GeSi9 (Cm), at 1.5 GPa; GFN1-xTB (tight binding) (remark: doubtful); effective mass of electrons: 0.36 m_0
Hf₂SnPbO₆ (P4/mmm); GGA-PBE; theoretical band gap: 2.1 eV
Sc₂YN₃ (P3̄m1); GGA-PBEsol (remark: doubtful: it includes the strain energy of another functional's geometry); enthalpy of formation: -2.2 eV per atom
Bi₂YO₄Cl (P4/mmm), (110)-plane biaxial strain: +0.75%; PBE0@PBE; theoretical minimum direct band gap: 3.469 eV
Sn₂CaSrO₆ (P4/mmm); rigid-ion Morse (force field); Hill shear modulus: 92.49 GPa; Hill-averaged Young's modulus: 231.9 GPa; C11: 299.6 GPa; C12: 86.61 GPa; C13: 84.87 GPa; C33: 300.2 GPa
ZrSiC₂ (P6₃mc), -2.25% strain applied along the [0001] axis; r2SCAN+D3(BJ); effective mass of electrons: 0.52 m_0
AlSb, cell parameters taken from GaSb; GGA-PBE; theoretical minimum direct band gap: 1.319 eV; vs experiment: unstrained AlSb (F-43m): smallest direct gap = 2.22 eV (300 K)
Ti₂SrBaO₆ (P4/mmm), (110)-plane biaxial strain: -0.5%; GLLB-SC; theoretical minimum direct band gap: 3.961 eV; vs experiment: Ti2SrBaO6 (alloy, Pm-3m): smallest direct gap = 3.96 eV (film, optical transmittance)